Computed values

At the LDA level, Mg₄Pt₂GaGe (space group #187) shows a V/N of 17.1 Å^3/atom.
At the PET-MAD-S 1.6 (machine-learned potential) level, MgTiPd2 (space group Cmmm) shows a V/N of 16.0 Å^3/atom.
At the r2SCAN+D3(BJ) level, Se (space group #15) shows a V/N of 29.4 Å^3/atom. As measured, Se (P21/c) has a volume of 29.81 Å³/atom (299 K, diffraction).
At the HSE06 level, Ta6V2Pt (space group Immm) shows a V/N of 16.6 Å^3/atom.
According to PET-MAD-S 1.6 (machine-learned potential), Mg₂Pb₅S₅Se₂ (space group #8) (under uniaxial strain of -3% in the [010] direction) has a V/N of 24.6 Å^3/atom.
According to PET-OMat-S (machine-learned potential), MoAgCl₆ (space group #148) has a V/N of 25.3 Å^3/atom.
According to HSE06, Ba2Pt3CuSn4 (space group P-4m2) (at 1.5 GPa) has a V/N of 23.6 Å^3/atom.
At the rigid-ion Morse (force field) level, ordered Mg₀.₁₂₅Zn₀.₈₇₅O (space group #8) shows a V/N of 11.7 Å^3/atom.
At the PBEsol level, MgZr₄N₅ (space group #71) shows a V/N of 11.6 Å^3/atom.
According to HSE06, TiAu4 (space group I4/m) (+3% uniaxial strain along [110]) has a V/N of 17.0 Å^3/atom.
According to HSE06, Cs₂Cu₂ZrTe₄ (space group #21) (under biaxial strain of -0.75% in the (001) plane) has a V/N of 34.2 Å^3/atom.
According to PET-OMat-S (machine-learned potential), Zr₂TiCo₃Cu₆ (space group #69) (under biaxial strain of -0.8% in the (001) plane) has a V/N of 13.2 Å^3/atom.
According to mBEEF, Sr₅BiPO₂ (space group #8) has a V/N of 28.3 Å^3/atom.
According to LDA, KSnAs (space group #186) (under biaxial strain of -2% in the (101̄0) plane) has a V/N of 28.6 Å^3/atom. As measured, unstrained KSnAs (P63mc) has a volume of 31.21 Å³/atom (diffraction).
According to MACE-MPA-0 (machine-learned potential), FeB-type HfSi (space group Pnma) has a V/N of 17.0 Å^3/atom. Experiment gives it a volume of 16.97 Å³/atom (diffraction).
According to PET-OMat-S (machine-learned potential), Fe₂Co₅Ni₅ (space group #12) (under biaxial strain of +1% in the (010) plane) has a V/N of 11.0 Å^3/atom.
According to HSE06, titanite-type CaSi2O5 (space group C2/c) has a V/N of 10.1 Å^3/atom. As measured, it has a volume of 10.00 Å³/atom (diffraction).
At the PET-MAD-S 1.6 (machine-learned potential) level, ScInTe₂ (space group #164) shows a V/N of 31.2 Å^3/atom.
According to PBEsol, Si (space group #12) (under biaxial strain of +1.2% in the (010) plane) has a V/N of 21.2 Å^3/atom. When unstrained Si (Fd-3m) is measured, the volume is 20.02 Å³/atom (diffraction).
At the r²SCAN level, alpha-MoB₂ shows a V/N of 8.7 Å^3/atom. In the lab, MoB2 (P6/mmm) shows a volume of 8.36 Å³/atom (diffraction).
At the r²SCAN level, Ag9Cu (space group C2/m) shows a V/N of 16.8 Å^3/atom.
At the PET-OMat-S (machine-learned potential) level, TaRuNiSi₃ (space group #160) shows a V/N of 15.3 Å^3/atom.
At the MACE-MPA-0 (machine-learned potential) level, SrHfSn₂O₆ (space group #216) shows a V/N of 14.0 Å^3/atom.
According to r²SCAN, Pb5S2SeTe2 (space group I4mm) has a V/N of 31.3 Å^3/atom.